DFT results

Crystal  Space group  Case  Functional  Remark  Result  experiment
Cu2InAlO4  P-3m1  -  GGA-PBEsol  -  lowest optical phonon at the zone centre (negative if imaginary) 50.88 cm⁻¹  -
strontianite (SrCO3)  -  -  GGA-PBE  doubtful  hole mass (harmonic mean over directions) 1.931 m_e  -
Tl8WSSe6  P3m1  -  rVV10  -  density of states within about 0.4 eV of the Fermi level 0.491 states/eV per atom  -
ZnGaAlO4  Imma  +2.4% biaxial strain in the (001) plane  HSE06@PBE  -  calculated band gap 4.86 eV  -
ordered Ge0.25Si0.75  P3m1  uniaxial strain ∥ [0001]: +1.6%  Tersoff (force field)  -  energy relative to the unstrained cell 2.686 meV/atom; uniaxial stress, positive in tension 2.604 GPa  -
LaCrP3  P63/mmc  -  GGA-PBE  -  formation energy -0.65 eV/atom  -
LiZn3  P63/mmc  -  PET-OMat-S (machine-learned potential)  -  formation energy -0.17 eV/atom  -
ordered W0.5Mo0.5O3  Cmm2  uniaxial strain ∥ [001]: +3%  r²SCAN  doubtful  mean electron effective mass 0.38 m_e  -
PbWO5  I4mm  -  HSE06@PBE  -  calculated band gap 2.27 eV  -
CdSn3O4  -  sheet  r²SCAN  doubtful  ionization energy 5.48 eV  -
gamma-TiH  P42/mmc  ε_biax = +2.4% in the (001) plane  r²SCAN  without LO-TO splitting  highest zone-center phonon frequency 1415 cm-1  -
NaMn6TlO12  P2  -  PBE+U  -  formation energy -1.84 eV/atom  -
GeTi3O8  R3m  under biaxial strain of +3.6% in the (0001) plane, other dimensions fixed  GFN1-xTB (tight binding)  -  energy relative to the unstrained cell 26.64 meV/atom; mean in-plane stress, positive in tension 5.244 GPa  -
TaMoC2  P-6m2  -  AM05  -  density of states within about 0.2 eV of the Fermi level 0.430 states/eV per atom; mean Fermi velocity 5.848 10⁵ m/s  -
ordered Cd0.75Zn0.25S  P-43m  ε_biax = +1% in the (001) plane  r²SCAN  -  lowest optical phonon at the zone centre (negative if imaginary) 54.61 cm⁻¹; mean electronic relative permittivity 5.515  -
ZnSnO2  P4mm  -  rev-vdW-DF2  -  lattice constant a 3.882 Å; lattice constant c 4.580 Å; density 5.198 g/cm³; mean distance to the nearest neighbour 2.072 Å  -
HfSSe  P3m1  -  rVV10  -  calculated band gap 0.72 eV  -
PtPdCo2Si4  Pm  uniaxial strain ∥ [010]: -3%  optB88-vdW  -  density of states at the Fermi level 0.302 states/eV per atom  -
ordered Mg0.5Cd0.5O  P3m1  -  MACE-MPA-0 (machine-learned potential)  -  formation energy -1.91 eV/atom  -
ordered Si0.5Ge0.5  Imm2  ε_biax = -1.5% in the (001) plane  Tersoff (force field)  -  energy relative to the unstrained cell 5.665 meV/atom; mean in-plane stress, positive in tension -2.705 GPa  -
CuTe2Cl  -  sheet, biaxial strain ε∥ = +2.4%  HSE06+D3(BJ)  -  electron affinity 4.01 eV  -
B19′ NiTi  -  -  rev-vdW-DF2  -  volume 13.6 Å³/atom  volume = 13.64 Å³/atom (diffraction)
PbSnSeTe  P4/mmm  at 2 GPa  LDA  -  volume 28.1 Å³/atom  -
RhCo  R-3m  -  GGA-PBEsol  -  lattice constant a 2.613 Å; lattice constant c 12.52 Å; density 10.89 g/cm³; mean distance to the nearest neighbour 2.575 Å; shortest distance from Rh to its first shell of neighbours 2.575 Å; longest distance from Rh to its first shell of neighbours 2.613 Å  -
TaMo  Cmmm  shear strain of +3.6% between the [100] and [010] directions  PET-MAD-S 1.6 (machine-learned potential)  -  lowest optical phonon at the zone centre (negative if imaginary) 142.9 cm⁻¹  -
LuMg3  Pm-3m  -  r²SCAN  -  volume 24.2 Å³/atom  -
PtPdGe  I-4m2  cell parameters taken from PtNiGe  GGA-PBEsol  -  density of states within about 0.2 eV of the Fermi level 0.237 states/eV per atom; mean Fermi velocity 11.21 10⁵ m/s; Drude plasma energy (mean over directions) 7.407 eV; Drude plasma energy (in the basal plane) 6.015 eV; Drude plasma energy (along c) 9.605 eV; resistivity times mean free path, ρλ (mean over directions) 10.51 10⁻¹⁶ Ω m²  -
PtGe  P213  -  LDA  -  density 14.15 g/cm³; mean distance to the nearest neighbour 2.545 Å; lattice constant a 5.009 Å; mean distance from the Pt site to its 13 nearest neighbours 2.923 Å  -
δ-TiN  -  -  revPBE  -  volume 9.8 Å³/atom  volume = 9.49 Å³/atom (diffraction)
SnSi2GeSe8  P2  -  GGA-PBEsol  -  density 4.088 g/cm³; mean distance to the nearest neighbour 2.331 Å; lattice constant a 6.174 Å; lattice constant b 9.411 Å; lattice constant c 6.218 Å; β of the conventional cell 98.73 °  -
CdI2-type MgI2  -  shear strain of +1.12% between the [1-100] and [11-20] directions  PBE+D3(BJ)  without LO-TO splitting  highest zone-center phonon frequency 267 cm-1  -
TaRuIrCo  Pmmm  -  r²SCAN  -  density of states within about 0.2 eV of the Fermi level 0.808 states/eV per atom; mean Fermi velocity 3.992 10⁵ m/s  -